{"compound": "Ti3Ag", "space_group": "Pm-3n", "experiment": "Ti3Ag (P4/mmm): volume 17.31 Å³/atom (diffraction)", "method": "BEEF-vdW", "volume per atom [Å³ per atom]": 17.1}
{"compound": "Cr2WReTa4", "space_group": "Pmm2, #25", "method": "TM", "remark": "doubtful: it includes the strain energy of another functional's geometry", "heat of formation [eV per atom]": -0.13}
{"compound": "strontium oxide", "space_group": "P63/mmc, #194", "experiment": "SrO (phase not stated): bulk modulus 87.7 GPa (80 K, from single-crystal elastic constants)", "method": "HSE", "B_0 [GPa]": 89}
{"compound": "Fe4Ti2SiGe", "space_group": "P4/mmm", "system": "1 + 1 superlattice", "method": "r²SCAN", "heat of formation [eV per atom]": -0.42}
{"compound": "HfTiIr2", "space_group": "P4/mmm", "system": "1 + 1 superlattice", "method": "PBEsol+DMFT", "largest screened d-shell local moment in the paramagnetic phase [Bohr magnetons]": 0.209, "largest unscreened (instantaneous) d-shell local moment [Bohr magnetons]": 1.582, "quasiparticle mass renormalization": 1.110}
{"compound": "Ga2Mn2Se5", "system": "2D sheet, two stacked monolayers, same orientation, selenium above deeper-lying selenium", "method": "PBEsol+DMFT", "largest screened d-shell local moment in the paramagnetic phase [Bohr magnetons]": 4.479, "largest unscreened (instantaneous) d-shell local moment [Bohr magnetons]": 4.524}
{"compound": "Al2PtPdLaAg", "space_group": "P2/c, #13", "system": "2/2 superlattice", "method": "r²SCAN+SOC", "density of states within about 0.4 eV of the Fermi energy [states/eV per atom]": 0.481}
{"compound": "Gd2SbO2", "space_group": "I4/mmm", "method": "HSE", "volume per atom [Å³ per atom]": 20.3}
{"compound": "Ta3Nb3Pt2", "space_group": "R32", "system": "1 + 1 superlattice", "method": "GGA-PBEsol", "heat of formation [eV per atom]": -0.43}
{"compound": "In2Se2TeS", "space_group": "C2/m, #12", "system": "2/2 superlattice", "method": "PET-MAD-S 1.6 (machine-learned potential)", "heat of formation [eV per atom]": -0.47}
{"compound": "hexagonal delafossite CuScO2", "method": "MACE-MPA-0 (machine-learned potential)", "heat of formation [eV per atom]": -2.51}
{"compound": "ZrGe", "space_group": "Pnma", "method": "PET-MAD-S 1.6 (machine-learned potential)", "volume per atom [Å³ per atom]": 18.9}
{"compound": "silver indium selenide", "space_group": "Pmn21, #31", "experiment": "AgInSe2 (I-42d): formation enthalpy -241.8 kJ/mol", "method": "HSE", "remark": "doubtful: it includes the strain energy of another functional's geometry", "heat of formation [eV per atom]": -0.48}
{"compound": "Sc4CdMgO2", "space_group": "R-3m, #166", "system": "2/2 superlattice", "method": "r²SCAN", "heat of formation [eV per atom]": -1.65}
{"compound": "nickel(II) telluride", "system": "2D sheet, two stacked monolayers, same orientation, tellurium above deeper-lying tellurium", "method": "r²SCAN+D3(BJ)", "electron work function [eV]": 4.72}
{"compound": "FeV2", "space_group": "I4/mmm, #139", "method": "v2-sregTM", "calculated band-gap energy [eV]": 0.00}
{"compound": "SrBaC4", "space_group": "Cm, #8", "system": "1/1 superlattice", "method": "HSE", "heat of formation [eV per atom]": -0.03}
{"compound": "Cu3TiHf", "space_group": "P21/m, #11", "system": "2/2 superlattice", "method": "GGA-PBEsol", "net magnetization [Bohr magnetons per atom]": 0.05}
{"compound": "ZnMgSrBaN", "space_group": "Pmmm, #47", "system": "1/1 superlattice", "method": "HSE12", "volume per atom [Å³ per atom]": 25.9}
{"compound": "SnIrSe", "space_group": "P21/c, #14", "method": "r²SCAN+SOC", "remark": "doubtful", "hole effective mass (harmonic mean over directions) [mₑ]": 0.394}
{"compound": "LuLaBaO2", "space_group": "P4/mmm, #123", "system": "1/1 superlattice", "method": "GGA-PBEsol", "volume per atom [Å³ per atom]": 29.5}
{"compound": "TlCaSCl", "system": "2D sheet, parallel-stacked bilayer, Tl on top of S", "method": "HSE", "calculated band-gap energy [eV]": 1.44}
{"compound": "Al2Ti2PtRh2", "space_group": "R3m, #160", "system": "1/1 superlattice", "method": "r²SCAN-L", "remark": "doubtful: it includes the strain energy of another functional's geometry", "heat of formation [eV per atom]": -0.90}
{"compound": "CoIrMo2", "space_group": "I4/mmm, #139", "method": "r²SCAN", "volume per atom [Å³ per atom]": 13.8}